DFT results

In the lab, unstrained Co2FeGe (full-Heusler, Fm-3m) shows a saturation moment per atom of 1.435 μB.
Task: estimate the AM05+SOC result for Heusler Co2FeGe (space group Fm-3m) (uniaxial strain ε = -0.8% along [111]).
Answer: net magnetization 1.36 μ_B/atom

Q: What does HSE06 give for Al2Co2SiGe (space group Imma)?
A: The net magnetization is 0.21 μ_B/atom.

Q: What does r2SCAN give for CoRhFeSi (space group F-43m) (uniaxial strain ε = -1% along [001])?
A: The net magnetization is 1.40 μ_B/atom.

Q: What does PBEsol+SOC give for TaMnIr2 (space group I-4m2) (remark: not the ground state)?
A: The net magnetization is 0.63 μ_B/atom.

Task: estimate the HISS result for BiYGd (space group I4/mmm).
Answer: net magnetization 2.91 μ_B/atom

Q: What does PBEsol give for GaZn2Co6V3 (space group Immm)?
A: The net magnetization is 0.33 μ_B/atom.

Task: estimate the r2SCAN result for PdMn7 (space group Fm-3m) (-3% biaxial strain in the (001) plane) (remark: doubtful: the cells may be in different spin or electronic states, so their differences needn't come from the stated change).
Answer: net magnetization 3.44 μ_B/atom

Task: estimate the PBEsol result for GaEr2La (space group P4/mmm).
Answer: net magnetization 1.25 μ_B/atom

Q: What does LDA give for Sc3CoN (space group Pm-3m)?
A: The net magnetization is 0.00 μ_B/atom.

Task: estimate the rev-vdW-DF2 result for iron vanadate (FeVO4) (space group F222) (fixed FeNbO4 cell).
Answer: net magnetization 0.00 μ_B/atom

Task: estimate the WC result for MnHfSc2 (space group P4/mmm).
Answer: net magnetization 0.41 μ_B/atom

Q: What does HSE06 give for CoMnAs4 (space group P2/m)?
A: The net magnetization is 0.20 μ_B/atom.

Task: estimate the r2SCAN+rVV10 result for MnHg2CdS4 (space group Cm) (remark: not the ground state).
Answer: net magnetization 0.62 μ_B/atom

Task: estimate the PBEsol+SOC result for NiCo2Ru2 (space group P2/m) (under biaxial strain of -3% in the (001) plane).
Answer: net magnetization 0.72 μ_B/atom

Q: What does BEEF-vdW give for Pd5V (space group Cmmm)?
A: The net magnetization is 0.18 μ_B/atom.

Q: What does PBEsol give for Ga2Fe2Rh3Co (space group Fmmm)?
A: The net magnetization is 1.06 μ_B/atom.

Q: What does LDA give for Pd10VTa (space group C2/m) (fixed HfTaPd10 cell)?
A: The net magnetization is 0.10 μ_B/atom.

Task: estimate the rVV10 result for Co3FeS4 (space group I-42m).
Answer: net magnetization 0.09 μ_B/atom

Q: What does mTASK give for dimanganese arsenide (Mn2As) (space group P4/nmm) (uniaxial strain ε = +3% along [100])?
A: The net magnetization is 2.85 μ_B/atom.

Q: What does mBEEF give for SnCoGd3 (space group Pm-3m)?
A: The net magnetization is 4.49 μ_B/atom.

Q: What does HSE06 give for SrEuCu2As2 (space group P-3m1) (on the lattice of SrCaCu2As2)?
A: The net magnetization is 1.17 μ_B/atom.

As measured, unstrained Co (P63/mmc) has a saturation moment per atom of 1.71 μB.
Q: What does PBEsol+SOC give for hcp Co (space group P63/mmc) (+2% uniaxial strain along [1-100], other dimensions held)?
A: The net magnetization is 1.59 μ_B/atom.

Experiment gives unstrained MnCo2Al (Fm-3m) a saturation moment per atom of 1.01 μB (bulk).
Q: What does r2SCAN+rVV10 give for MnCo2Al (space group Fm-3m) (+1.2% biaxial strain in the (111) plane)?
A: The net magnetization is 1.05 μ_B/atom.

In experiments on NiPt (disordered, Fm-3m), the saturation moment per atom is 0.25 μB (disordered, vibrating sample magnetometer).
Q: What does AM05 give for NiPt (space group R-3m)?
A: The net magnetization is 0.53 μ_B/atom.